First-principles data

Within GGA-PBEsol, a (010)-cut slab of Ag1 Au4 Sn1 (≈13-Å-thick layer, indices in the ordered crystal's lattice basis) is found to have an a-axis lattice constant of 5.036 Å, a b of 5.042 Å, a mean NN distance of 2.835 Å and a separation of the outermost nuclei along the surface normal of 11.57 Å.

Co substituting for Ni (6-fold site) in PuNi5 (space group P6/mmm) (1 in 30) was studied in GGA-PBEsol (remark: doubtful), where its a-axis lattice constant equals 4.799 Å, its lattice parameter c equals 3.901 Å, its average distance from the impurity site to the 6 nearest atoms equals 2.388 Å and its change in cell volume per atom equals -0.078 %.

Tantalum incorporated on the hafnium sublattice in Hf2 N6 Ti1 Zr3 (space group No. 12) (1 of 6 replaced) was studied in r²SCAN, where its a-axis lattice constant equals 5.509 Å, its b equals 9.549 Å, its lattice parameter c equals 5.538 Å, its average distance from the impurity site to the 6 nearest atoms equals 2.217 Å and its change in cell volume per atom equals -0.625 %.

As2 Ga7 P2 Sb3 (space group No. 8) was studied in r²SCAN, where its a-axis lattice constant equals 7.117 Å, its b equals 4.109 Å and its lattice parameter c equals 23.64 Å.

Co substituting for Pt in Nb2PtSi2 (space group C2/m) (1 in 6) was studied in r²SCAN, where its a-axis lattice constant equals 10.06 Å, its b equals 3.742 Å, its lattice parameter c equals 9.280 Å, its average distance from the impurity site to the 4 nearest atoms equals 2.261 Å and its change in cell volume per atom equals -1.466 %.

Within r²SCAN, ZnIn2 (space group Fm-3m) is found to have an a-axis lattice constant of 6.543 Å.

Within GGA-PBEsol, a (110)-cut slab of Eu1 In4 (slab thickness of about 9 Å) is found to have an a-axis lattice constant of 6.373 Å, a b of 9.894 Å, a mean NN distance of 2.998 Å and a separation of the outermost nuclei along the surface normal of 8.175 Å.

Lanthanum incorporated on the yttrium sublattice in Br1 Te1 Y1 (space group No. 59) (1 of 8 replaced) was studied in r²SCAN+D3(BJ), where its a-axis lattice constant equals 4.257 Å, its b equals 6.108 Å, its lattice parameter c equals 8.150 Å, its average distance from the impurity site to the 6 nearest atoms equals 3.112 Å and its change in cell volume per atom equals 1.659 %.

O substituting for Se (site 6 of 6) in Hf4SSe6Te (space group P3m1) (1 in 24) was studied in r²SCAN+D3(BJ), where its a-axis lattice constant equals 3.738 Å, its lattice parameter c equals 25.03 Å, its average distance from the impurity site to the 3 nearest atoms equals 2.130 Å and its change in cell volume per atom equals -1.036 %.

Within r²SCAN, sulfur incorporated on the oxygen sublattice (site 1 of 3) in Ba5 Co5 O14 (space group No. 164) (1 of 14 replaced) is found to have an a-axis lattice constant of 5.655 Å, a lattice parameter c of 12.27 Å, a ⟨d$_{NN}$⟩ at the dopant site of 2.104 Å and a change in cell volume per atom of 3.758 %.

Lithium incorporated on the tungsten sublattice in Al5 W1 (space group No. 182) (1 of 8 replaced) was studied in r²SCAN, where its a-axis lattice constant equals 4.870 Å, its lattice parameter c equals 8.889 Å, its average distance from the impurity site to the 12 nearest atoms equals 2.812 Å and its change in cell volume per atom equals 0.670 %.

Palladium incorporated on the iridium sublattice in Ba1 Ge1 Ir1 Sn1 (space group No. 129) (1 of 8 replaced) was studied in r²SCAN, where its a-axis lattice constant equals 4.216 Å, its lattice parameter c equals 12.17 Å, its average distance from the impurity site to the 4 nearest atoms equals 2.512 Å and its change in cell volume per atom equals -0.009 %.

Within HSE, O6 Pb1 Sc2 Zr1 (space group No. 31) is found to have an a-axis lattice constant of 7.904 Å, a b of 5.776 Å and a lattice parameter c of 5.461 Å.

L-Mg$_{2}$NF was studied in HSE, where its a-axis lattice constant equals 4.166 Å, its lattice parameter c equals 10.07 Å, its ρ$_{calc}$ equals 3.102 g/cm^3, its mean NN distance equals 2.118 Å and its shortest interatomic contact equals 2.118 Å. As measured, it has a = 4.186, c = 10.042 Å (tetragonal, powder X-ray diffraction) and a density of 3.07 g/cm³ (tetragonal, X-ray density, powder X-ray diffraction).

Pt1 S2 Se4 Sn2 (space group No. 8) was studied in r²SCAN+D3(BJ), where its a-axis lattice constant equals 13.53 Å, its b equals 3.732 Å, its lattice parameter c equals 8.770 Å, its ρ$_{calc}$ equals 6.293 g/cm^3, its mean NN distance equals 2.538 Å and its lattice angle β of the conventional cell equals 104.4 deg.

Ge2 O6 Ti1 Zr1 (space group No. 160) was studied in HSE, where its a-axis lattice constant equals 5.634 Å and its lattice parameter c equals 14.41 Å.

Ta substituting for Zn in Cu2ZnSnS4 (space group I-42m) (1 in 4) was studied in r²SCAN, where its a-axis lattice constant equals 5.536 Å, its lattice parameter c equals 10.64 Å, its average distance from the impurity site to the 4 nearest atoms equals 2.295 Å and its change in cell volume per atom equals 2.870 %.

Within r²SCAN, strontium incorporated on the sodium sublattice in H3 N1 Na1 O3 P1 (space group No. 173) (1 of 6 replaced) is found to have an a-axis lattice constant of 5.799 Å, an average distance from the impurity site to the 6 nearest atoms of 2.482 Å and a change in cell volume per atom of 6.853 %.

Tungsten incorporated on the tantalum sublattice (4-fold site) in ordered Ta$_{5}$Ge$_{2.5}$Si$_{0.5}$ (space group No. 22) (1 of 20 replaced) was studied in r²SCAN, where its a-axis lattice constant equals 9.310 Å, its b equals 9.316 Å, its lattice parameter c equals 12.05 Å, its average distance from the impurity site to the 4 nearest atoms equals 2.540 Å and its change in cell volume per atom equals -0.404 %.

Ge1 O4 Sr2 (space group No. 40) was studied in GGA-PBEsol, where its a-axis lattice constant equals 7.872 Å, its b equals 9.294 Å and its lattice parameter c equals 5.850 Å.

Ag substituting for Al in ScAlO3 perovskite (space group Pnma) (1 in 8) was studied in HSE, where its a-axis lattice constant equals 5.259 Å, its b equals 7.318 Å, its lattice parameter c equals 4.956 Å, its average distance from the impurity site to the 6 nearest atoms equals 2.082 Å and its change in cell volume per atom equals 3.116 %.

Within r²SCAN, Mg2 P1 Ru2 (space group No. 12) is found to have an a-axis lattice constant of 8.491 Å, a b of 8.491 Å and a lattice parameter c of 4.340 Å.

Within r²SCAN, molybdenum incorporated on the tantalum sublattice (site 2 of 4) in As1 Nb4 P7 Ta4 (space group No. 8) (1 of 8 replaced) is found to have an a-axis lattice constant of 15.18 Å, a b of 3.353 Å, a lattice parameter c of 11.90 Å, an average distance from the impurity site to the 6 nearest atoms of 2.522 Å and a change in cell volume per atom of -0.566 %.

Within HSE, iron incorporated on the silicon sublattice in HP-clinoenstatite MgSiO$_{3}$ (12.5% Fe doping) is found to have an a-axis lattice constant of 9.472 Å, a b of 8.838 Å, a lattice parameter c of 5.051 Å, an average distance from the impurity site to the 4 nearest atoms of 1.783 Å and a change in cell volume per atom of 1.229 %.

Palladium incorporated on the indium sublattice in In2 Pt1 (space group No. 225) (1 of 16 replaced) was studied in r²SCAN, where its a-axis lattice constant equals 6.384 Å, its average distance from the impurity site to the 4 nearest atoms equals 2.781 Å and its change in cell volume per atom equals -1.239 %.

Within r²SCAN, γ-ZrH is found to have an a-axis lattice constant of 3.253 Å and a lattice parameter c of 4.960 Å. In experiments on it, a = 3.243, c = 4.948 Å (diffraction).

Within r²SCAN, Pb substituting for In in MgLaAgIn (space group F-43m) (1 in 8) is found to have an a-axis lattice constant of 7.378 Å, an average distance from the impurity site to the 8 nearest atoms of 3.216 Å and a change in cell volume per atom of 0.474 %.

Within r²SCAN, Nb1 Ru2 Zr1 (space group No. 225) is found to have an a-axis lattice constant of 6.413 Å.

Aluminum incorporated on the lead sublattice (site 3 of 4) in ordered PbSe$_{0.625}$Te$_{0.375}$ (space group No. 10) (1 of 16 replaced) was studied in GGA-PBEsol, where its a-axis lattice constant equals 7.601 Å, its b equals 4.389 Å, its lattice parameter c equals 14.44 Å, its average distance from the impurity site to the 6 nearest atoms equals 2.794 Å and its change in cell volume per atom equals -1.867 %.

Within r²SCAN, Mg substituting for Ti (next to 1 Ti, 12 V and 3 Zr) in ZrTi3V8 (space group P3m1) (1 in 9) is found to have an a-axis lattice constant of 5.110 Å, a lattice parameter c of 8.160 Å, an average distance from the impurity site to the 16 nearest atoms of 3.121 Å and a change in cell volume per atom of 1.615 %.

Co1 Ni1 Pd2 (space group No. 160) was studied in GGA-PBEsol, where its a-axis lattice constant equals 2.636 Å, its lattice parameter c equals 25.30 Å, its ρ$_{calc}$ equals 10.81 g/cm^3, its mean NN distance equals 2.505 Å and its average distance from Ni to its 12 nearest neighbors equals 2.573 Å.

Within r²SCAN, Cl substituting for Se (next to 3 Cd and 1 Zn) in Cd2Zn3Se2Te3 (space group Cm) (25% Cl) is found to have an a-axis lattice constant of 14.29 Å, a b of 4.358 Å, a lattice parameter c of 10.67 Å, an average distance from the impurity site to the 4 nearest atoms of 2.727 Å and a change in cell volume per atom of 1.669 %.